Simulation summary

Compound; Space group; Case; measured; Functional; Remark; Highest optical phonon frequency at Γ [cm^-1]
Hg3NBr3; Pm, no. 6; -; -; PET-OMat-S (machine-learned potential); without LO-TO splitting; 506
MnGa2Al6; P-62m; -; -; r²SCAN; without LO-TO splitting; 336
Ta2NbAsP2; Amm2, no. 38; uniaxial [001] strain of -1%; -; r²SCAN; without LO-TO splitting; 379
Ca-Ag-Zn compound CaAg4Zn2; I4/mmm, no. 139; -; -; HSE; without LO-TO splitting; 184
HfNiCuIn; F-43m; -1% biaxial strain in the (001) plane; -; r²SCAN; without LO-TO splitting; 186
Li3VS3Se; R3m, no. 160; -; -; MACE-MPA-0 (machine-learned potential); without LO-TO splitting; 491
HfSeH2; R-3m, no. 166; -; -; vdW-DF3-opt1; without LO-TO splitting; 1364
NiTe; R-3m; -; -; DFT-LDA; without LO-TO splitting; 253
ordered Cd0.375Hg0.25Zn0.375S; P3m1, no. 156; under an applied pressure of 1.5 GPa; -; Stillinger-Weber (force field); without LO-TO splitting; 459
Sc2FePd; P4/mmm; -; -; GGA-PBEsol; without LO-TO splitting; 330
CuCOBr; Pmn21, no. 31; -; -; r2SCAN+D3(BJ); without LO-TO splitting; 2144
Au2CdSiTe4; I-42m; -; -; GGA-PBEsol; without LO-TO splitting; 328
K2MgHfTe4 (potassium magnesium hafnium telluride); I-42m, no. 121; -; -; vdW-DF2; without LO-TO splitting; 233
AgZnAsO4; I-4, no. 82; -; -; GGA-PBEsol; without LO-TO splitting; 788
Ga3AlN3As; Pm, no. 6; -1.2% biaxial strain parallel to (001); -; SevenNet-0 (machine-learned potential); "doubtful: it relaxed to a cell whose proportions differ from the given one's by over 8%; without LO-TO splitting"; 555
KAsF6 (potassium hexafluoroarsenate); R-3, no. 148; uniaxial [0001] strain of +3%; unstrained KAsF6 (R-3): highest zone-centre phonon = 703 cm⁻¹ (powder, infrared absorption); r²SCAN; without LO-TO splitting; 677